Computed values

Compound  Space group  Case  Functional  Remark  Highest-frequency Γ mode without LO–TO splitting [1/cm]  lab value
Ta4Mo3  No. 191  lattice fixed to that of Ta4Cr3  r2SCAN  without LO-TO splitting  419  -
ordered AlSb0.75As0.25  No. 166  under an applied pressure of 1.5 GPa  r2SCAN  without LO-TO splitting  291  -
Ba2CdO3  No. 71  -  PBEsol  without LO-TO splitting  478  -
LaScTa2O8  No. 5  lattice fixed to that of LaLuTa2O8  HSE06  without LO-TO splitting  791  -
TiPd7  No. 225  -  EAM (force field)  without LO-TO splitting  268  -
Cd3Zn3S2Te4  No. 8  -  HSE06  without LO-TO splitting  276  -
Ti3Cu4  I4/mmm  +1% uniaxial strain along [001], other dimensions held  r2SCAN  without LO-TO splitting  317  -
NbCo2Cu  No. 225  -  PBEsol  without LO-TO splitting  251  -
ordered GeS1.5Se0.5  No. 6  -  rVV10  without LO-TO splitting  340  -
InN  F-43m  +1.6% biaxial strain in the (001) plane, other dimensions held  PET-OMat-S+D3(BJ) (machine-learned potential)  without LO-TO splitting  428  InN (F-43m): highest zone-centre phonon = 457 cm⁻¹ (film, Raman scattering)
Ba2AuP  No. 225  -  PBEsol  without LO-TO splitting  146  -
K2NiF4-type Ca2SiO4  I4/mmm  -  PET-OMat-S (machine-learned potential)  without LO-TO splitting  701  -
HfCu2  P6/mmm  -  SG4  without LO-TO splitting  247  -
K2YO6I  Fm-3m  -  PBEsol  without LO-TO splitting  780  -
Sr3PbTe4  No. 47  -  PBEsol  without LO-TO splitting  134  -
V2O5  No. 2  +2% [100] uniaxial strain  HSE06+D3(BJ)  without LO-TO splitting  1107  unstrained V2O5 (Pmmn): highest zone-centre phonon = 992 cm⁻¹ (Raman spectroscopy)
SrMgAgSn2  No. 119  -1.5% [001] uniaxial strain  HSE03  without LO-TO splitting  235  -
V4CuZn  No. 123  -  PET-OMat-S (machine-learned potential)  without LO-TO splitting  275  -
Ni2AuCu3  P4/mmm  -  optPBE-vdW  without LO-TO splitting  239  -
VMnGa  No. 107  -  LDA  without LO-TO splitting  355  -
Mg3Zn4S5Se2  No. 160  -  MACE-MPA-0 (machine-learned potential)  without LO-TO splitting  358  -
Ba2SrPbSe4  No. 10  biaxial ε∥ = +1.5%, (001) plane  PBEsol  without LO-TO splitting  140  -
CoNiW2Sb4  No. 164  -  SevenNet-l3i5 (machine-learned potential)  doubtful: it relaxed to a cell whose proportions differ from the given one's by over 8%; without LO-TO splitting  194  -
famatinite-type Cu3AsSe4  -  under uniaxial strain of +1.6% in the [001] direction, other dimensions fixed  PET-OMAD-S (machine-learned potential)  without LO-TO splitting  219  -